How well do first-principles methods describe CsCl-type TiOs?

Superconducting temperature. Calculations give 0 K with anisotropic Eliashberg theory in r²SCAN, 0 K with r2SCAN, 0 K with PBEsol + SOC and 0 K with isotropic Eliashberg theory in r²SCAN. Measurements give 0.46 K (B2).

Lattice constant a. Calculations give 3.064 Å with PBE+D3, 3.073 Å with PBE0, 3.068 Å with r²SCAN0, 3.052 Å with HSEsol, 3.04 Å with LDA, 3.07 Å with HSE06, 3.077 Å with optB86b-vdW, 3.067 Å with r²SCAN+D3, 3.061 Å with PBEsol, 3.033 Å with HSE06+D3, 3.067 Å with revTPSS, 3.073 Å with r²SCAN+rVV10, 3.081 Å with r2SCAN and 3.093 Å with PBE. In the lab it is 3.07 Å (diffraction), 3.077 Å (B2), 3.08 Å (CsCl) and 3.081 Å (B2).

Band gap. Calculations give 0.00 eV with TPSS, 0.00 eV with rSCAN, 0.00 eV with rev-vdW-DF2, 0.00 eV with optB88-vdW, 0.00 eV with PBEsol+SOC, 0.00 eV with vdW-DF-cx, 0.00 eV with PBE, 0.00 eV with revTPSS, 0.00 eV with LDA, 0.00 eV with AM05, 0.00 eV with PBEsol, 0.00 eV with WC, 0.00 eV with r2SCAN and 0.00 eV with PW91. Measurements give 0 eV (B2, a metal, no gap).